theta-alumina in C2/m (at 4.5 GPa) was studied in rigid-ion Morse (force field), where its volume equals 8.7 Å³ per atom. In the lab, Al2O3 (C2/m) at ambient pressure shows a volume of 9.37 Å³/atom (diffraction).
Within rVV10, cubic sodium in Im3̄m (-2.25% biaxial strain in the (111) plane) (remark: doubtful: the k-mesh, or the interpolation on it, may be too coarse) is found to have a volume of 33.7 Å³ per atom. Measurements on unstrained Na (Im-3m) find a volume of 37.98 Å³/atom (78 K, diffraction).
trigonal Zn₄STe₃ in P3m1 was studied in optB88-vdW, where its volume equals 27.5 Å³ per atom.
Within WC, In3AlSbP3 in Pmm2 is found to have a volume of 26.1 Å³ per atom.
orthorhombic diniobium nitride in Pnnm was studied in r²SCAN, where its volume equals 13.5 Å³ per atom.
CdAl2Te4 in I422 was studied in r²SCAN, where its volume equals 31.1 Å³ per atom.
Within HSE06, tetragonal Hg₂OTe in I4̄2d is found to have a volume of 24.8 Å³ per atom.
orthorhombic Ti₃VNiZn in Imm2 was studied in r²SCAN, where its volume equals 14.7 Å³ per atom.
Within PBEsol+D3(BJ)-ATM, cubic KRbNaInF₆ in F4̄3m is found to have a volume of 15.6 Å³ per atom.
trigonal CsYCdCl₆ in P312 was studied in r²SCAN, where its volume equals 35.5 Å³ per atom.
monoclinic Ge₂S₃Se in Pm (-1% biaxial strain in the (100) plane) was studied in LDA, where its volume equals 19.2 Å³ per atom.
trigonal TiSnS₄ in P3̄m1 (+2.25% biaxial strain in the (0001) plane) was studied in rev-vdW-DF2, where its volume equals 21.7 Å³ per atom.
Within MACE-MPA-0 (machine-learned potential), monoclinic GaIn₃BAs₅ in Cm is found to have a volume of 25.0 Å³ per atom.
monoclinic MgZn₂Se₃ in Cm was studied in r²SCAN+D3(BJ), where its volume equals 23.5 Å³ per atom.
hexagonal Ag₅Sn in P6̄2m (+2% biaxial strain in the (0001) plane) was studied in HSE06, where its volume equals 19.0 Å³ per atom.
tetragonal Mn₂AlGe in I4mm (-1% uniaxial strain along [110]) was studied in HSEsol, where its volume equals 12.8 Å³ per atom.
rhombohedral BaSrAsBr in R3m was studied in r²SCAN, where its volume equals 36.2 Å³ per atom.
orthorhombic PbSi₄C in Imm2 (-1.2% uniaxial strain along [010]) was studied in r²SCAN+SOC, where its volume equals 19.1 Å³ per atom.
Within PBEsol, triclinic CsNbOBrCl₃ in P1 is found to have a volume of 28.6 Å³ per atom.
rhombohedral Al₄NP₃ in R3m was studied in PBEsol, where its volume equals 17.8 Å³ per atom.
tetragonal K₄Na₄SOSe₂ in I4mm was studied in PBEsol, where its volume equals 25.2 Å³ per atom.
orthorhombic MgHfAg₄ in Cmmm (at 3 GPa) was studied in r²SCAN+SOC, where its volume equals 17.5 Å³ per atom.
Within HSE06, GaAsO3 in R3m is found to have a volume of 12.6 Å³ per atom.
tetragonal Nb₅Mo₃ in P4/mmm was studied in optB86b-vdW, where its volume equals 17.0 Å³ per atom.
Within MACE-MPA-0 (machine-learned potential), BSi2As in I-42d is found to have a volume of 16.1 Å³ per atom.
Sr2P2O7 in C2/m was studied in r²SCAN, where its volume equals 14.7 Å³ per atom. Experiment gives Sr2P2O7 (Pna21) a volume of 14.42 Å³/atom (diffraction).
Within PBEsol, orthorhombic tantalum disilicide in Cmcm is found to have a volume of 14.7 Å³ per atom. As measured, TaSi2 (P6422) has a volume of 14.47 Å³/atom (diffraction).
epsilon-Au₃In (-2% uniaxial strain along [001]) was studied in PET-MAD-S 1.6 (machine-learned potential), where its volume equals 18.6 Å³ per atom. In the lab, unstrained Au3In (Pmmn) shows a volume of 17.98 Å³/atom (diffraction).
monoclinic Sr₄Te₂Br₃Cl in Cm was studied in PET-OMat-S+D3(BJ) (machine-learned potential), where its volume equals 34.0 Å³ per atom.
Pt3CuAl2 in P3m1 was studied in PBEsol, where its volume equals 14.5 Å³ per atom.
Within PBEsol, Ba2LaNbO6 in I4/m is found to have a volume of 15.8 Å³ per atom. Experimentally, Ba2LaNbO6 (C2/m) has a volume of 16.10 Å³/atom (diffraction).
MgMnPt2 in Pmmm (at 1.5 GPa) was studied in PBEsol, where its volume equals 14.6 Å³ per atom.